Calculated properties

When Rb2AcBiS4 [P2/m, #10] is calculated with mTASK, the hole mass (harmonic mean over directions) is 0.961 m_e. When Sc3Pd2Cu [P4/mmm] is calculated with r2SCAN+rVV10 (remark: doubtful: the average over energy may be far from the value at the Fermi level itself, and can even change the other way), the density of states within about 0.2 eV of the Fermi level is 0.680 states/eV per atom. We ran r2SCAN+D4+SOC on wurtzite InSb (+1.5% axial strain in the [0001] direction) and found that its volume is 35 Å³/atom. Measurements on unstrained InSb (F-43m) find a volume of 33.85 Å³/atom (diffraction). We ran DFT (LDA) on Mn2Fe2Ni [I4mm, #107] (+1% axial strain in the [001] direction) and found that its net magnetic moment is 2.5 μB/atom. We ran DFT (LDA) on Ga2PSb [R3m] (+2.4% uniaxial strain along [0001], other dimensions held) and found that its density of states within about 0.2 eV of the Fermi level is 0.055 states/eV per atom. We ran PET-MAD-S 1.6 (machine-learned potential) on Al2SnSe [I-42d, #122] (remark: without LO-TO splitting) and found that its highest zone-center phonon frequency is 344 cm-1. We ran r2SCAN-L on ordered Zr0.5Ti0.5TaSi [P4mm, #99] and found that its volume is 17 Å³/atom. We ran DFT-PBEsol on Ag2InSnSb2 [R3m, #160] and found that its lowest optical phonon at the zone centre (negative if imaginary) is 35.08 cm⁻¹. When Ba5Sb2OSe [P4/mmm] is calculated with MACE-MPA-0 (machine-learned potential) (remark: without LO-TO splitting), the highest zone-center phonon frequency is 191 cm-1. We ran MS2 on BeCd3Te3Se [R3m, #160] (remark: doubtful: it includes the strain energy of another functional's geometry) and found that its energy of mixing from BeCd3Se4 and BeCd3Te4 in the P-43m structure is 11.93 meV/atom. We ran DFT-PBEsol on K3P [P63/mmc, #194] (+2.4% isotropic strain within the (0001) plane) and found that its volume is 36 Å³/atom. We ran DFT-PBEsol on ordered Cd0.8Zn0.2Se0.2Te0.8 [I-4m2, #119] (-2.25% isotropic strain within the (001) plane) and found that its lowest optical phonon at the zone centre (negative if imaginary) is 27.58 cm⁻¹. We ran DD-r2SCANH on Sc3AsSe3Te3 [R3m, #160] and found that its calculated smallest direct gap is 1.196 eV. We ran DFT-PBEsol on Mn2AlB2 MAB phase (+2% isotropic strain within the (001) plane) and found that its net magnetic moment is 0.2 μB/atom. When CsCl-type CoSi [Pm-3m] (+1% uniaxial strain along [001], other dimensions held) is calculated with DFT-PBEsol, the mean distance to the nearest neighbour is 2.393 Å, the shortest distance from Si to its first shell of neighbours is 2.393 Å and the longest distance from Si to its first shell of neighbours is 2.393 Å. We ran DD-RSH-CAM on scheelite-type ZrGeO4 (+1.6% isotropic strain within the (100) plane) and found that its calculated smallest direct gap is 7.343 eV. When Hf2ZrS4Te2 [P3m1, #156] (at 1 GPa) is calculated with r2SCAN+D3(BJ), the lattice constant a is 3.719 Å, the lattice constant c is 18.28 Å, the density is 6.308 g/cm³, the mean distance to the nearest neighbour is 2.616 Å, the shortest distance from S to its first shell of neighbours is 2.518 Å and the longest distance from S to its first shell of neighbours is 2.561 Å. When Bi2STeCl2 [P3m1, #156] is calculated with DFT (LDA), the elastic constant C13 is 18.04 GPa, the elastic constant C33 is 27.53 GPa, the elastic constant C44 is 12.42 GPa and the Poisson's ratio (Hill average) is 0.282. We ran BEEF-vdW on Al4NP2As [P-4m2, #115] (remark: without LO-TO splitting) and found that its highest zone-center phonon frequency is 508 cm-1. We ran DFT-HSE06 on ordered Mg1.5Zn0.5SnO4 [P-3m1, #164] and found that its calculated smallest direct gap is 3.381 eV. When ordered Sn0.25Ge0.75O [P1, #1] (+0.75% isotropic strain within the (001) plane) is calculated with DFT (LDA), the volume is 16 Å³/atom. We ran MS-PBEl on TaWMoAs3 [R3, #146] (fixed TaWMoP3 cell) and found that its density of states within about 0.2 eV of the Fermi level is 0.475 states/eV per atom. We ran PET-OMat-S (machine-learned potential) on SrLiBi [P-6m2, #187] and found that its bulk modulus is 27 GPa. We ran r2SCAN+SOC on LuTiGa [P4/nmm, #129] and found that its density of states within about 0.2 eV of the Fermi level is 0.908 states/eV per atom.